Calculated properties

Compound & Symmetry & System & Functional & Remark & Result & measured \\
\hline
LiNdS2 & I41/amd, no. 141 & - & hybrid DFT (HSE06) & 4f levels left out & theoretical bandgap 2.7 eV & - \\
AgAlSi2P4 & I-4, no. 82 & - & HSEsol & - & formation energy -0.3 eV/atom & - \\
Ba2Fe2O5 & Cm, no. 8 & - & DFT (r2SCAN) & - & maximum local magnetic moment 3.43 μ_B; magnetization 0.00 T; E(lowest non-FM order) − E(FM) -332 meV per magnetic atom & BaFeO2.5 (monoclinic vacancy-ordered perovskite, P21/c): ordered moment = 4.2 μB (for Fe, 300 K, neutron powder diffraction) \\
BiRe2O6 & C2/c & - & DFT (PBE) & - & magnetic moment per atom 0.0 Bohr magnetons per atom & - \\
Cs2AgGdBr6 & Fm-3m, no. 225 & - & DFT (PBEsol) & the magnetic order is undecided & maximum local magnetic moment 6.87 μ_B; magnetization 0.00 T; E(lowest non-FM order) − E(FM) 0.0 meV per magnetic atom & - \\
rock-salt GdN & - & - & DFT (r2SCAN) & - & maximum local magnetic moment 6.93 μ_B; magnetization 2.65 T; magnitude of the spin polarization at the Fermi level 100 %; E(lowest non-FM order) − E(FM) 10.4 meV per magnetic atom & saturation moment per atom = 3.3 μB (0 K); GdN (Fm-3m): ordered moment = 7 μB (film, 79.4 nm, for Gd, SQUID saturation magnetisation) \\
LuMn2Te5 & P4/nmm, no. 129 & transition: Néel & PBE+U linear response, mean field & - & Néel temperature in the mean-field approximation (linear response) 744 K & - \\
1T-VCl2 & P-3m1 & - & a test of r2SCAN+rVV10's magnetic order (no splitting calculated) & - & average altermagnetic spin splitting (HSE06) 0.000 eV & - \\